When the (11-20) facet of C2S2YZr3 (P3m1, no. 156) (3.4 Å film) is calculated with r²SCAN, the density of states within about 0.2 eV of the Fermi energy is 0.535 states/eV per atom.

We ran MS-B86bl on Y2CrPt3Si4 (P-4m2) and found that its density of states within about 0.4 eV of the Fermi energy is 0.359 states/eV per atom, its spin polarisation near the Fermi level is -2.51 % and its maximum atom-resolved spin moment is 2.782 μB.

We ran PBEsol on a neutral V_Sr center in Ge2NiSnSr (I4mm, no. 107) (25-atom cell) and found that its density of states within about 0.4 eV of the Fermi energy is 0.393 states/eV per atom.

We ran LDA on a Si_P center (next to 4 Al) in Al2GaInP4 (P2221, no. 17) (1 in 16) and found that its calculated largest energy gap near the Fermi level is 1.146 eV and its calculated energy gap between occupied and unoccupied states is 0.000 eV.

We ran r²SCAN on the (110) facet of CoFe2Mn (Pmm2, no. 25) (5.7 Å film) and found that its density of states within about 0.2 eV of the Fermi energy is 0.571 states/eV per atom and its maximum atom-resolved spin moment is 3.949 μB.

When the (110) surface of Heusler TiPd2Al (Fm-3m) (6.6 Å film) is calculated with r²SCAN (remark: doubtful), the density of states within about 0.2 eV of the Fermi energy is 0.550 states/eV per atom.

When the (11-20) facet of AuSb (R-3m, no. 166) (4.1 Å film) is calculated with SevenNet-0 (machine-learned potential), the surface energy is 0.26 J m-2.

We ran HSE06 on a neutral La vacancy in LaNiGeN (P4/nmm) (32-atom cell) and found that its density of states within about 0.4 eV of the Fermi energy is 0.290 states/eV per atom.

When Pd9VZn2 (P4/mmm, no. 123) is calculated with HSE06, the density of states within about 0.4 eV of the Fermi energy is 0.596 states/eV per atom.

When the (0001) facet of Mg3Zr4 (P63/m, no. 176) (7.5 Å film) is calculated with HSE06, the electron work function is 3.98 eV.

We ran r²SCAN on the (110) surface of HfCu2 (I4/mmm) (4.6 Å film) and found that its surface energy is 1.59 J m-2.

We ran HSE06 on a neutral V_Si center in Nb2Si2Ta (P4/mbm, no. 127) (30-atom cell, from the pure elements) (remark: doubtful: it includes the strain energy of another functional's geometry) and found that its E_form is 2.18 eV.

When the (11-20) facet of Ge2NiSr (R-3m, no. 166) (8.0 Å film) is calculated with HSE06, the density of states within about 0.2 eV of the Fermi energy is 0.383 states/eV per atom.

When orthorhombic CaGe2O5 is calculated with r2SCAN+rVV10 (remark: doubtful: it includes the strain energy of another functional's geometry), the formation energy from the elements is -2.38 eV/atom.

When B3Ru2 (P63/mmc, no. 194) is calculated with LDA, the density of states within about 0.4 eV of the Fermi energy is 0.214 states/eV per atom.

We ran PBEsol on the (100) surface of SrSnS2 (P21/m) (4.2 Å film) and found that its conduction band minimum below the vacuum level is 2.54 eV.

When TlGaSe2 (thallium gallium diselenide) (I4/mcm, no. 140) is calculated with PBEsol0, the atomic volume is 25.3 Å3/atom. In experiments on it, the volume is 26.01 Å³/atom (diffraction).

We ran r²SCAN on a Fe_Rh center in CrIr2Rh (Ama2, no. 40) (1 in 8) and found that its lattice parameter along the a axis is 4.317 Å, its b-axis lattice constant is 9.388 Å, its lattice constant c is 5.399 Å, its ⟨d⟩ from the doped site to its 12 NNs is 2.687 Å and its relative change in volume per atom is 0.122 %.

We ran PBEsol on B6MgSc2 (P6/mmm, no. 191) and found that its elastic stiffness c33 is 368.6 GPa, its elastic stiffness c44 is 151.6 GPa, its VRH Poisson's ratio is 0.132, its longitudinal acoustic velocity (polycrystalline average) is 11.15 km/s, its speed of sound (shear waves, polycrystal) is 7.263 km/s and its Debye temperature from elastic constants is 1111 K.

When the (110) facet of AgMgPdZr (F-43m, no. 216) (13.9 Å film) is calculated with TM (remark: doubtful: it includes the strain energy of another functional's geometry), the surface energy is 1.57 J m-2.

We ran MACE-MPA-0 (machine-learned potential) on CuH2Rb (Fd-3m, no. 227) and found that its atomic volume is 15.5 Å3/atom.

When a sheet of CaF12Sb2 (P-1, no. 2) (2 layers) is calculated with r2SCAN+D3(BJ), the IP is 11.32 eV.

When MnCr2WO8 (Cmmm) is calculated with WC (remark: not the ground state; doubtful: it includes the strain energy of another functional's geometry), the formation energy from the elements is -2.04 eV/atom.

We ran PBEsol+DMFT on Rh substituting for Si (4-fold site) in γ-Si3N4 (Fd-3m) (16.7% Rh) and found that its highest long-lived on-site d-electron moment in the paramagnetic (PM) phase is 0.281 μB and its maximum equal-time d-shell moment is 1.377 μB.

When the (110) facet of GaRuScZr (P4mm, no. 99) (9.2 Å film) is calculated with r²SCAN, the avg. NN distance rNN is 2.748 Å, the film thickness (nucleus to nucleus) is 7.278 Å and the separation of the closest pair of atoms is 2.579 Å.

When the (100) facet of GeO4Ti (I-4m2, no. 119) (3.7 Å film) is calculated with PBEsol+DMFT, the calculated band gap is 5.08 eV.

We ran PBEsol on a (010) film of Al3Au2NiSc2Zr (about 12 Å thick ({10-10} on the underlying hexagonal axes), with Hg for the outermost Au) and found that its density of states within about 0.2 eV of the Fermi energy is 0.653 states/eV per atom.

When the (110) facet of Al5Ir4Rh (P4/mmm, no. 123) (8.5 Å film) is calculated with r²SCAN, the density of states within about 0.2 eV of the Fermi energy is 0.391 states/eV per atom.

When a Nb_Ta center in PdSe6Ta2 (C2/m, no. 12) (1 in 6) is calculated with r2SCAN+D3(BJ), the density of states within about 0.4 eV of the Fermi energy is 0.161 states/eV per atom.

When the (10-10) facet of CuNiSb2 (P-3m1, no. 164) (14.0 Å film) is calculated with LDA, the calculated band gap is 0.00 eV.

When the (010) facet of BrCaI2Rb (P21/m, no. 11) (4.6 Å film) is calculated with PBEsol, the calculated smallest direct gap is 3.847 eV.

We ran HISS on O4VW (P-421m, no. 113) and found that its density of states within about 0.4 eV of the Fermi energy is 0.318 states/eV per atom.